First-principles data

[r2SCAN] CsCl-type TiTc: formation energy from the elements = -0.53 eV/atom
[r2SCAN] RbNa2Au3Sb2 in R-3m: formation energy from the elements = -0.49 eV/atom
[HSEsol] potassium silver bromide KAgBr3 in Pnma, no. 62: formation energy from the elements = -0.93 eV/atom
[r2SCAN] cesium gold fluoride CsAuF3 in I4/mmm, no. 139: formation energy from the elements = -1.91 eV/atom
[PBE] elpasolite Cs2NaLuCl6: formation energy from the elements = -2.17 eV/atom [expt.: formation enthalpy -2390 kJ/mol, or -2.48 eV/atom (ideal cryolite (elpasolite), cubic, single crystal, 298 K, solution calorimetry with thermochemical cycle)]
[PBE0] BaTeO3 in P2_1/m, no. 11: formation energy from the elements = -1.97 eV/atom
[r²SCAN+U] cadmium cobalt iron oxide Cd2CoFeO6 in P2_1/c, no. 14: formation energy from the elements = -1.14 eV/atom
[r²SCAN+D4] As3PO2S4 in P-1, no. 2: formation energy from the elements = -0.59 eV/atom
[r²SCAN+rVV10] calcium thorium iodide Ca2ThI6 in P2_1/m, no. 11: formation energy from the elements = -1.62 eV/atom
[r²SCAN+D4] zirconium vanadium hydride ZrV2H4 in I4_1/a, no. 88: formation energy from the elements = -0.41 eV/atom
[r²SCAN+rVV10] PtZrSe2S2 in P-3m1, no. 164: formation energy from the elements = -1.12 eV/atom
[r2SCAN] strontium cobalt ruthenium oxide Sr2CoRuO6 in C2/m, no. 12: formation energy from the elements = -2.08 eV/atom
[r2SCAN] Th3Zr2Pt5Sn5 intermetallic in R3m, no. 160: formation energy from the elements = -1.14 eV/atom
[r2SCAN] Gd2YH4 in P-3m1: formation energy from the elements = -0.63 eV/atom
[r2SCAN] cesium yttrium bromide Cs3YBr6 in P2_1/c, no. 14: formation energy from the elements = -2.13 eV/atom
[HSE06] wolframite-type ScTaO4 in P2/c: formation energy from the elements = -3.34 eV/atom